First-principles data

Within HSEsol, a substitutional Sb impurity at the Te site (Sb<sub>Te</sub>) (site 2 of 2) in BiTe<sub>2</sub>Br<sub>4</sub> (space group P-1) (1 out of 8) (remark: doubtful) is found to have a calculated widest gap near the Fermi level of 0.816 eV.
Within r2SCAN-L, Mg<sub>5</sub>Zn (space group P4/mmm) (remark: doubtful: it includes the strain energy of another functional's geometry) is found to have a formation energy of 0.0 eV/atom.
ScGaAl (space group Pnma) was studied in GGA-PBEsol, where its bulk modulus equals 91 GPa.
Within HSE, Zn substituting for Ga in Ni2AuGa (space group P4/mmm) (1 in 8) (remark: doubtful: the average over energy may be far from the value at the Fermi level itself, and can even change the other way) is found to have a density of states within about 0.4 eV of the Fermi level of 0.356 states/eV per atom.
Within vdW-DF-cx, a substitutional Ge impurity at the Te site (Ge<sub>Te</sub>) in NiAs-type magnesium telluride (space group P6<sub>3</sub>/mmc) (2.78% Ge-doped) (remark: doubtful: the cells may be in different spin or electronic states, so their differences needn't come from the stated change) is found to have a calculated widest gap near the Fermi level of 0.362 eV and a calculated gap between filled and empty levels of 0.000 eV. Measurements on undoped MgTe (phase not stated) find a band gap of 3.49 eV.
Pb<sub>2</sub>CdSeTe<sub>2</sub> (space group Imm2) was studied in PET-MAD-S 1.6 (machine-learned potential), where its formation energy equals -0.5 eV/atom.
ordered Al<sub>0.125</sub>In<sub>0.125</sub>Ga<sub>0.75</sub>As<sub>0.25</sub>Sb<sub>0.75</sub> (space group Cm) was studied in PET-MAD-S 1.6 (machine-learned potential), where its volume equals 28 Å³/atom.
Within PET-OMAD-S (machine-learned potential), SrB<sub>2</sub>C<sub>2</sub> (space group I4/mcm) (remark: without LO-TO splitting) is found to have a highest zone-center phonon frequency of 1272 cm-1.
Within HISS, a substitutional Sb impurity at the P site (Sb<sub>P</sub>) in copper selenophosphate (space group I-42m) (1 out of 5) is found to have a calculated widest gap near the Fermi level of 1.573 eV and a calculated gap between filled and empty levels of 1.573 eV. Experimentally, undoped Cu3PSe4 (Pmn21) has a band gap of 1.35 eV (optical band gap).
Within HSE12s, Ge substituting for As in BaRu2AsP (space group I4mm) (1 in 5) is found to have a density of states within about 0.4 eV of the Fermi level of 0.258 states/eV per atom.
Within DFT-LDA, SrTe<sub>3</sub> (space group P-42<sub>1</sub>m) (remark: doubtful: it includes the strain energy of another functional's geometry) is found to have a formation energy of -0.8 eV/atom.
A neutral Au-site vacancy (V<sub>Au</sub>) (4-fold site) in Sr<sub>2</sub>Au<sub>3</sub>Zn<sub>4</sub>Sn (space group P-4m2) (periodic cell with 30 atoms) was studied in rev-vdW-DF2, where its density of states within about 0.4 eV of the Fermi level equals 0.438 states/eV per atom.
Within CAM-B3LYP, Sr<sub>2</sub>OsH<sub>6</sub> (space group Fm-3m) is found to have a calculated widest gap near the Fermi level of 6.801 eV and a calculated gap between filled and empty levels of 6.801 eV.
Within GW (G₀W₀@r2SCAN), Zn substituting for Al in MgAl2O4 (space group Cmcm) (1 in 20) is found to have a calculated widest gap near the Fermi level of 5.609 eV.
The (10-11) surface of Y2Se3 (space group R-3c) (8.8 Å film) was studied in DFT-LDA, where its electron affinity equals 4.7 eV.
Within vdW-DF-cx, a substitutional Ga impurity at the Al site (Ga<sub>Al</sub>) (site 2 of 3) in Pt<sub>2</sub>NiAl<sub>3</sub> (space group R3m) (16.7% Ga-doped) is found to have a density of states within about 0.4 eV of the Fermi level of 0.497 states/eV per atom.
The (100) surface of AgInS2 (space group Pmn21) (4.1 Å film) was studied in GGA-PBEsol, where its ionization energy equals 5.4 eV.
CsKCdSn (space group Amm2) was studied in HSE, where its calculated widest gap near the Fermi level equals 0.498 eV and its calculated gap between filled and empty levels equals 0.498 eV.
A neutral H interstitial defect (H<sub>i</sub>) in Ca<sub>2</sub>Mg<sub>5</sub>Y (space group I4/mmm) (periodic cell with 32 atoms) was studied in r²SCAN, where its largest shift of a host atom equals 0.094 Å.
Pb<sub>4</sub>CdTe<sub>2</sub>S<sub>3</sub> (space group Immm) was studied in MACE-MPA-0 (machine-learned potential), where its volume equals 30 Å³/atom.
TiCu2Al (space group Fm-3m) was studied in r²SCAN, where its density of states within about 0.4 eV of the Fermi level equals 0.403 states/eV per atom.
Cs<sub>2</sub>Tl<sub>3</sub>Cl<sub>5</sub> (space group C2/m) was studied in HSE, where its lattice constant a equals 16.81 Å, its lattice constant b equals 4.686 Å, its lattice constant c equals 12.08 Å, its density equals 4.544 g/cm³, its mean distance to the nearest neighbour equals 3.220 Å and its β of the conventional cell equals 125.8 °.
Within r²SCAN, a neutral Ca-site vacancy (V<sub>Ca</sub>) in Ca<sub>2</sub>ZnGa<sub>4</sub>Al<sub>3</sub> (space group P-4m2) (periodic cell with 30 atoms) is found to have a mean outward shift of the defect site's first shell of neighbours of -0.021 Å and a largest shift of a host atom of 0.115 Å.
Within r²SCAN, the (11-20) surface of LiBaAlF6 (space group P312) (10.3 Å film) is found to have a mean distance to the nearest neighbour of 1.868 Å, a distance between the film's outermost nuclei of 9.678 Å and a shortest distance between two atoms of 1.705 Å.